Calculated properties

| compound | symmetry | system | functional | remark | result | expt. |
|---|---|---|---|---|---|---|
| amorphous InGaZnO4 of low density (5.24 g/cm³) | - | O atom (bonded to 4 In; to 2 In and 1 Ga without the defect; 2.11 Å from the defect) at an O vacancy holding one H (charge -1; as H on metal; the missing O was bonded to 2 In and 1 Ga; nearest metals In at 1.6 Å, In at 2.0 Å, In at 2.9 Å, In at 3.5 Å and Ga at 3.5 Å) | HSE06 on r2SCAN geometries | such values missed their lab check; a learned potential made the glass; metals trap two of the electrons, and in HSE06 such forms are almost never as stable as charge +1 | ¹⁷O quadrupole coupling C_Q (eQV_zz/h) 2.94 MHz | - |
| amorphous In-Zn oxide (In:Zn = 5:1) | - | O atom (bonded to 4 In at 2.14 to 2.32 Å), defect-free, quenched sample 1 | r²SCAN | such values missed their lab check; a learned potential made the glass | ¹⁷O quadrupole coupling C_Q (eQV_zz/h) -1.81 MHz; quadrupolar asymmetry parameter ηQ 0.51 | - |
| methylated amorphous SiO2 with 2.8 Si-CH3/nm² and 1.4 OH/nm² (model of SiOCH) | - | reaction Ru(dmbd)(CO)3 → Ru(dmbd)(CO)2* + CO (Ru(dmbd)(CO)3 = tricarbonyl(2,3-dimethylbutadiene)ruthenium), 1.45 nm² surface unit cell, gas-phase pressure of 10 Pa | transition-state theory on rev-vdW-DF2//r2SCAN+rVV10 | this method missed its lab check on sticking probabilities; one patch of a glass that a learned potential made; the slab may have a lower form | log₁₀ of the net reaction rate per surface site (s⁻¹) at 150 °C, side reactions ignored -13.9; log₁₀ of the net reaction rate per surface site (s⁻¹) at 250 °C, side reactions ignored -11.5; log₁₀ of the net reaction rate per surface site (s⁻¹) at 350 °C, side reactions ignored -9.9; log₁₀ of the net reaction rate per surface site (s⁻¹) at 450 °C, side reactions ignored -8.7 | - |
| unsupported (101) nanosheet comprising 8 cationic layers of orthorhombic Pbcn-HfO2 | - | indexed with a = 4.9 Å, b = 5.7 Å, c = 5.2 Å, coverage of 3 H2O per 41 Å² on each surface | r2SCAN on r2SCAN+rVV10 geometries | not checked against measurements; sensitive to the arrangement of H | absolute value of the vacuum-level discontinuity across the film 0.00 eV | - |
| a-In-Zn-O (cation ratio In:Zn = 1:1) | - | 36 In atoms, defect-free, melt-quenched sample 2 | LAK on r2SCAN geometries | such values missed their lab check, which had only other elements; a learned potential made the glass | avg. ¹¹⁵In QCC magnitude (C_Q, all sites) 203 MHz; mean absolute ¹¹⁵In C_Q of the 17 InO5 sites 215 MHz; mean absolute ¹¹⁵In C_Q of the 17 InO6 sites 184 MHz | - |
| the gas-phase reaction IrCp(C2H4)2 → IrCp(C2H4) + C2H4 | - | - | ωB97M-V//PBE0-D3(BJ) | not checked against measurements | bond dissociation enthalpy (BDE) at 298 K 202.2 kJ/mol; Gibbs free energy of reaction at 298 K and 1 bar 150 kJ/mol; Gibbs free energy of reaction at 500 K and 1 bar 115 kJ/mol; Gibbs free energy of reaction at 700 K and 1 bar 80 kJ/mol | - |
| β-silicon nitride | - | manganese at the silicon position (Mn_Si), charge +1, spin 1, about Cs symmetry, nucleus: Mn with 4 N at 1.74 to 1.78 Å, part of the defect and with the most spin | HSE06 | transition-metal guests' couplings missed their lab check; the orbital term is left out, and may be large | isotropic ⁵⁵Mn HFC a_iso -84.3 MHz; dipolar part T of the ⁵⁵Mn hyperfine interaction (A∥ = a_iso + 2T) -31.4 MHz | - |
| Ge | Fd-3m | interstitial Au at the extrinsic stacking fault on (111), charge +1 | r2SCAN (VASP) | not checked against measurements; the reference site may not be converged | segregation energy at the most favorable site in or next to the fault (negative if bound) -0.129 eV | - |
| the reaction Mo(C6H6)2(g) + 24 H2O(g) → Mo(s) + 12 CO2(g) + 30 H2(g) | - | - | ωB97M-V with measured sublimation enthalpies | this method missed its lab check | ΔrH(298 K) 8.07 eV | - |
| Ru(0001) (clean surface) | - | C atom (in C2H6Si; bonded to 3 H and Si, and to Ru of the surface) of the adsorbed product of the step SiMe3* → SiMe2* + Me* (earlier: SiMe3(NMe2) dissociates at its bond to NMe2), θ = 0.99 nm⁻² | RPBE ΔSCF on r2SCAN+rVV10 geometries | not checked against measurements; the product may have lower forms | C 1s core-level shift vs. C bound to 3 H and Si in gas-phase DMATMS after adding the work function of the adsorbate-free surface -1.12 eV | - |
| pašavaite (Pd3Pb2Te2) | - | lattice constants a < c < b | r²SCAN | - | lattice parameter along the a axis 5.996 Å; cell length b 8.666 Å; cell length c 6.601 Å | a = 5.938, b = 8.599, c = 6.317 Å (diffraction, on the paper's own axes) |
| Si(100)-(2×1) with H-Si-Si-H surface dimers (one H per dimer atom) | - | reaction Si-H* + Hf(MeCp)2Me2 → Si-Me* + HfH(MeCp)2Me (Hf(MeCp)2Me2 = dimethylbis(methylcyclopentadienyl)hafnium), in-plane cell area 1.18 nm² | ωB97M-V//r2SCAN+rVV10 | r2SCAN+rVV10 missed its lab check on barriers | ETS relative to the separated reactants 0.50 eV | - |
| gaseous GeCl3(NC4H8) | - | NC4H8: pyrrolidino | PBE0-D3(BJ) | - | shortest Ge–Cl bond distance between the central atom and a ligand 2.123 Å; r_max(Ge–Cl), central atom to ligand 2.144 Å; d_Ge-N (central atom-ligand bond) 1.794 Å; q_IAO of the central Ge 1.11 e; Q_Bader of the central Ge 2.03 e | - |
| a-Ta2O5 with a surface OH coverage of 4.7 per nm² | - | reaction O-H* + MoO2Cl2 → O-MoOCl2(OH)* at a full inhibitor layer of bis(dimethylamino)dimethylsilane (bound by SiMe2(NMe2)2 + H* → SiC4H12N* + C2H7N; 3.1 per nm²), less one molecule per cell,, in-plane cell area 1.27 nm² | r2SCAN+rVV10 | not checked against measurements; one patch of a glass that a learned potential made; other bonds change too; the slab has a lower form | ETS relative to the separated reactants 0.03 eV; activation barrier from the adsorbed state 0.49 eV; ΔE‡ shift of the TS level by the inhibitor (inhibited − uninhibited, best site on each) 1.68 eV; energy of the adsorbed products relative to the separated reactants -0.82 eV | - |
| reaction 1/2 [NiCl2]2(g) + Si3H8(g) → NiSi2(s) + SiCl2(g) + 4 H2(g) | - | - | r2SCAN+rVV10//rev-vdW-DF2 | this method missed its lab check, putting depositions too far uphill | reaction energy (electronic) -2.05 eV; reaction free energy ΔG(T = 200 °C, pi = 1 bar for each gas) -3.84 eV; reaction free energy ΔG(T = 300 °C, pi = 1 bar for each gas) -4.17 eV; reaction free energy ΔG(T = 400 °C, pi = 1 bar for each gas) -4.50 eV | - |
| the gas-phase ligand exchange RuOF4 + Si2H6 → RuH(O)F3 + SiH3SiH2F | - | - | ωB97X-D3(BJ) | a species has a lower, rearranged form | new Ru–H bond length in the first product 1.56 Å; Ru-H Mayer BO (bond formed, product 1) 0.89; Hirshfeld charge q(Ru) in the first product 0.88 e | - |